Calculated properties

InBSb2 in R3m
functional: DFT-PBE
a-axis lattice constant: 4.154 Å
c lattice constant: 21.51 Å
crystal density: 5.720 g/cm3
mean NN distance: 2.455 Å

CuWS3Se in P3m1, #156, external pressure of 3 GPa
functional: rev-vdW-DF2
a-axis lattice constant: 3.229 Å
c lattice constant: 11.28 Å
crystal density: 6.887 g/cm3
mean NN distance: 2.384 Å
mean Cu-site bond distance (CN = 6): 2.373 Å

Ta2InSnS4 in P-6m2, #187, -1.5% strain applied along the [0001] axis
functional: DFT-PBEsol
a-axis lattice constant: 3.289 Å
c lattice constant: 34.40 Å
crystal density: 7.457 g/cm3
mean NN distance: 2.524 Å
shortest Sn nearest-neighbour distance: 2.741 Å
maximum distance from Sn to its first-shell neighbors: 2.756 Å

Li3Co4O4F3 in I4/mmm, #139, -2% biaxial strain parallel to (001)
functional: DFT-PBE
a-axis lattice constant: 2.901 Å
c lattice constant: 30.41 Å
crystal density: 4.898 g/cm3
mean NN distance: 2.043 Å
shortest Co nearest-neighbour distance: 2.052 Å
maximum distance from Co to its first-shell neighbors: 2.297 Å

W7Mo in C2/m
functional: DFT-PBE
a-axis lattice constant: 5.507 Å
lattice parameter b: 8.990 Å
c lattice constant: 5.511 Å
crystal density: 17.86 g/cm3
mean NN distance: 2.752 Å
angle between the a and c axes of the conventional cell: 109.5 degrees

Ta4MoS8 in P-3m1, +2.25% uniaxial strain along [0001]
functional: PBE+D3(BJ)
a-axis lattice constant: 3.277 Å
c lattice constant: 24.55 Å
crystal density: 7.830 g/cm3
mean NN distance: 2.465 Å
shortest Ta nearest-neighbour distance: 2.460 Å
maximum distance from Ta to its first-shell neighbors: 2.477 Å

PtAl2 in I4/mmm, #139, -2% biaxial strain parallel to (001)
functional: DFT-PBE
a-axis lattice constant: 3.342 Å
c lattice constant: 7.997 Å
crystal density: 9.260 g/cm3
mean NN distance: 2.619 Å
shortest Pt nearest-neighbour distance: 2.693 Å
maximum distance from Pt to its first-shell neighbors: 2.707 Å
experimental value: unstrained PtAl2 (Fm-3m): density = 7.963 g/cm³ (X-ray)

NiPdRh4S8 in F-43m, #216, external pressure of 6 GPa
functional: DFT-PBE
a-axis lattice constant: 9.701 Å
crystal density: 6.063 g/cm3
mean NN distance: 2.262 Å
shortest Rh nearest-neighbour distance: 2.342 Å
maximum distance from Rh to its first-shell neighbors: 2.365 Å
dilatation ΔV/V: -4.361 %

WS2 in P6_3/mmc, #194
functional: PBE+D3(BJ)
a-axis lattice constant: 3.153 Å
c lattice constant: 12.13 Å
crystal density: 7.888 g/cm3
mean NN distance: 2.408 Å
shortest W nearest-neighbour distance: 2.408 Å
maximum distance from W to its first-shell neighbors: 2.408 Å
experimental value: a = 3.153, c = 12.343 Å (hexagonal 2H, powder, 300 K, X-ray PDF refinement), density = 7.7325 g/cm³ (molybdenite, 299 K, X-ray diffraction)

GaAlB2N4 in P3m1, #156, -1.5% biaxial strain parallel to (0001)
functional: DFT-PBEsol
a-axis lattice constant: 2.813 Å
c lattice constant: 19.03 Å
crystal density: 4.441 g/cm3
mean NN distance: 1.668 Å
shortest B nearest-neighbour distance: 1.510 Å
maximum distance from B to its first-shell neighbors: 1.710 Å

Ba2TiHfO6 in Fm-3m, #225, external pressure of 8 GPa
functional: DFT-PBEsol
a-axis lattice constant: 8.032 Å
crystal density: 7.653 g/cm3
mean NN distance: 2.142 Å
mean Hf-site bond distance (CN = 6): 2.062 Å

Al2CS in R-3m, +0.5% uniaxial strain along [1-100]
functional: DFT-PBE
a-axis lattice constant: 3.217 Å
c lattice constant: 16.47 Å
crystal density: 3.318 g/cm3
mean NN distance: 2.220 Å
shortest Al nearest-neighbour distance: 2.119 Å
maximum distance from Al to its first-shell neighbors: 2.130 Å